Computed values

formula, symmetry, system, theory, result, measured
Cs3PO4, Imm2, -, r2SCAN meta-GGA, E_f -2.32 eV atom⁻¹, Cs3PO4 (Pnma): formation enthalpy -1909 kJ/mol (298 K)
orthorhombic AgInTe2, Pmc21, -, r2SCAN with spin-orbit coupling, electronic band gap Eg at the r²SCAN+SOC level 0.23 eV, AgInTe2 (I-42d): band gap 1.04 eV
tetragonal CdNa2Sn, P4/nmm, -, r2SCAN+rVV10, volume per atom 24.3 Å³ per atom, CdNa2Sn (P63/mmc): volume 27.25 Å³/atom (diffraction)
rhombohedral Br3CsGe, -, -, r2SCAN+rVV10, "max. k_t² 16.2 %; d33,max 28.6 pC/N; maximum longitudinal piezoelectric constant e33 0.68 C m⁻²; maximum longitudinal piezoelectric voltage coefficient 223.6 mV m/N; hydrostatic piezoelectric coefficient dh 35.2 pC/N; maximum shear-mode piezoelectric charge coefficient 27.8 pC/N", -
NaZn4P3, R-3m, -, r2SCAN meta-GGA, high-frequency dielectric constant 9.82; frequency of the lowest Γ-point optical mode 47 cm⁻¹; maximum zone-center phonon frequency with LO-TO splitting 363 cm⁻¹, -
orthorhombic BeCO3, Ama2, temperature: 300, r2SCAN meta-GGA, "max. principal κL (300 K, BTE, r2SCAN) 5.15 W m-1 K-1; lowest directional κL at 300 K (r2SCAN) 4.02 W m-1 K-1; κL,max/κL,min (r2SCAN, 300 K) 1.3; r2SCAN-BTE orientationally averaged lattice thermal conductivity at 300 K in the isotopically pure limit 4.44 W m-1 K-1; r2SCAN BTE mode-averaged phonon linewidth normalized by frequency at 300 K 6.9 %; phonon mean free path at which the normalized cumulative κL reaches 0.5 (BTE with r2SCAN, T = 300 K) 5.3 nm", -
rhombohedral GeLi2O6W, R3, -, r2SCAN meta-GGA, density 6.45 g/cm3; energy above the convex hull of competing phases 53 meV per atom; cohesive energy 5.39 eV atom⁻¹, -
hexagonal IrPY, P63/mmc, -, linear response in PBEsol, electron-phonon coupling constant λ 0.91, -
orthorhombic MoO3, Cmcm, -, r2SCAN+rVV10, static k value 68.5, MoO3 (Pnma): static permittivity 35 (298 K)
malayaite (CaO5SiSn), -, -, HSE06 hybrid DFT, calculated Eg (direct) 5.46 eV; density 4.50 g/cm3; energy above the convex hull of competing phases 3 meV per atom, density 4.3 g/cm³ (malayaite)
cubic BiRhTe, P213, "temperature: 300, grain: 50", Boltzmann equation in PET-MAD (on a structure that the potential relaxed and DFT didn't), "Λ at κ_cum/κL = 0.5 (MLP-based phonon BTE, 300 K) 128.2 nm; average lattice thermal conductivity at 300 K for a grain size of 50 nm (BTE, machine-learning potential) 3.3 W m-1 K-1", -
KLu2Zn3Ge3, P-6m2, -, r2SCAN meta-GGA, magnetic moment 0.00 Bohr magnetons per atom, -
NaNi2Bi2, P-3m1, no spin, r2SCAN meta-GGA, volume per atom 20.7 Å³ per atom, -
LiMgHgCd, F-43m, -, r2SCAN meta-GGA, "flat-surface absorptance averaged over the solar spectrum 29 %; LSPR quality factor −ε′/ε″ (λ = 250 nm) 2.54; R(250 nm) 76 %; luminous transmittance in daylight (10 nm film) 10 %; reflectance contrast between polarisations at 250 nm 0 points; ωp,mid/ωp,max (principal values) 1", -
rhombohedral AgS2Sc, R3m, -, r2SCAN+rVV10, magnetic moment 0.00 Bohr magnetons per atom, -
vacancy-ordered double perovskite Cs2SnBr6, Fm-3m, -, r2SCAN meta-GGA, calculated Kane energy EP of the lowest direct interband transition 0.00 eV, -
tetragonal BaPb3S4, I4/mmm, -, r2SCAN+rVV10, calculated electronic band gap 1.15 eV, -
MgHgPO4, P-1, -, HSE06 hybrid DFT, calculated electronic band gap 4.10 eV, -
cubic MoTcW2, Fm-3m, -, linear response in PBEsol, electron-phonon coupling constant λ 0.86, -
tetragonal BaO2Sr, I41/amd, -, r2SCAN meta-GGA, E_f -2.84 eV atom⁻¹, -
chalcopyrite As2BeSi, I-42d, "temperature: 300, mass of: Be, mass: 65.4", "Boltzmann equation in r2SCAN, with Be's mass set to 65.4", "relative coherence contribution to the lattice thermal conductivity at 300 K (BTE, r2SCAN, one element's mass changed) 0.0 %; four-phonon contribution to the total scattering rate of heat-carrying phonons at 300 K with one element's mass modified (BTE, r2SCAN) 7 %; mean free path Λ50 at which the normalized cumulative κ_lat reaches 0.5 (r²SCAN BTE, one element's mass modified, T = 300 K) 224.3 nm; BTE-calculated LTC along the a axis at 300 K using r2SCAN with one element assigned a different mass 45.30 W m-1 K-1; r2SCAN lattice thermal conductivity κ_lat in the b direction at 300 K from the Boltzmann transport equation with one element's mass altered 45.30 W m-1 K-1; phonon thermal conductivity in the c direction at 300 K from the BTE with r2SCAN force constants and one element assigned a different mass 43.20 W m-1 K-1", -
rhombohedral S2Sn2Ta, R3m, -, DFT (PBE), magnetic moment 0.00 Bohr magnetons per atom, -
tetragonal H2HgLa2, I4/mmm, -, r2SCAN meta-GGA, density 7.65 g/cm3; energy above the convex hull of competing phases -8 meV per atom; cohesive energy 3.28 eV atom⁻¹; electronic DOS g(EF) 0.48 per eV per atom, -
scheelite-type CaMoO4, -, -, r2SCAN+rVV10, volume per atom 12.8 Å³ per atom, "volume 12.99 Å³/atom (298 K, diffraction)"